DFT results

| formula | symmetry | system | method | remark | result | experiment |
|---|---|---|---|---|---|---|
| CsCl-type RuGa(100) | - | outermost layer Ga, subsurface Ru and, on the other side, outermost layer Ru, subsurface Ga | r2SCAN | - | mean surface energy γ 2.50 J/m2; average isotropic surface stress (positive = tensile) -0.7 N/m | - |
| AgCu3F6(20-1) | C2/m | outermost layer 2 F, subsurface F, pattern: 2 of 2 that end so | r2SCAN | - | magnetization integrated within the sphere around each topmost Cu atom 0.53 Bohr magnetons | - |
| HfSn(100) | P213 | outermost layer HfSn, subsurface HfSn | r2SCAN | - | mean in-plane tensile surface stress 0.6 N/m | - |
| double perovskite Ba2TmNbO6 | - | antisite Tm on the Ba sublattice | r²SCAN with HSE06 band edges | further charges may be stable | number of unpaired non-4f electrons (q = +1) 0.00; number of unpaired non-4f electrons (q = 0) 1 | - |
| Zr5CuSn3 | P63/mcm | (10-11) surface, ending in half a plane of Zr2Cu over Sn, Zr, ZrSn, Zr, Sn, Zr2Cu and Sn | r2SCAN | - | surface relaxation Δz of the outer Zr atoms (relative to the slab center, outward positive) -0.38 Å; surface relaxation Δz of the outer Cu atoms (relative to the slab center, outward positive) 0.01 Å | - |
| Ag2CdO4 | I41/a | Ag monovacancy, in equilibrium with the competing phases the host would decompose into | r²SCAN with HSE06 band edges | - | E_f(q = +3, E_F = E_VBM) -0.21 eV; E_f(q = +2, E_F = E_VBM) 0.29 eV; E_f(q = +1, E_F = E_VBM) 1.68 eV; E_f(q = 0, E_F = E_VBM) 3.19 eV; E_f(q = -1, E_F = E_VBM) 4.83 eV; E_f(q = -2, E_F = E_VBM) 7.52 eV | - |
| FeP3O11 | C2/c | (10-1) surface, ending in O over O | r²SCAN+U | - | magnetization integrated within the sphere around each topmost Fe atom 3.97 Bohr magnetons | - |
| BaSrTi2O6 (BST50) | P4/mmm | neutral O monovacancy, 1d site (0.5, 0.5, 0.5), under O-rich conditions | r2SCAN | - | defect formation energy (no ionic relaxation) 6.31 eV; change in net magnetisation 0.0 Bohr magnetons | - |
| gamma-Si3N4 | Fd-3m | self-trapped hole | r2SCAN | no self-trapped carrier was found | energy gain upon self-trapping 0.00 eV | - |
| BaMgBiF | P4/nmm | Ba monovacancy, Δμ at the growth limit of lowest defect ΔH_f | r²SCAN+rVV10 with HSE06 band edges | further charges may be stable | E_f(q = 0, E_F = E_VBM) 3.49 eV; E_f(q = -1, E_F = E_VBM) 3.54 eV; E_f(q = -2, E_F = E_VBM) 3.73 eV | - |
| alpha'-strontium orthosilicate(100) | Pnma | outermost layer half a layer of Sr2O2, subsurface Sr, O, 2 O, Si, Si, 2 O, O, Sr and Sr2O2 | r2SCAN | - | E_surf 1.11 J/m2 | - |
| Cu6Zn3As4S12 | R3 | (01-12) surface, ending in AsS over AsS and Cu | r2SCAN | - | E_vac − E_F 5.15 eV | - |
| Ba2Bi2O2Se3 | C2/m | - | r²SCAN+rVV10 | - | V/N 26.3 Å^3/atom | Ba2Bi2O2Se3 (P21/c): volume = 26.45 Å³/atom (295 K, diffraction) |
| BaAgScSe3 | P21/m | Zr atom occupying a Sc lattice site | r²SCAN+rVV10 with HSE06 band edges | - | unpaired-spin count for q = +1 0.00; unpaired-spin count for q = 0 1 | - |
| AgAlO2 (silver aluminate) | Pna21 | Mn atom occupying an Al lattice site | HSE06 | further charges may be stable | ε(+1/0) − E_v 0.96 eV; E_c − ε(+1/0) 1.42 eV | - |
| weberite-type Y3TaO7(011) | C2221 | outermost layer 2 O, subsurface O, from the bulk band edges | HSE06 | - | valence band maximum below the vacuum level 7.27 eV | - |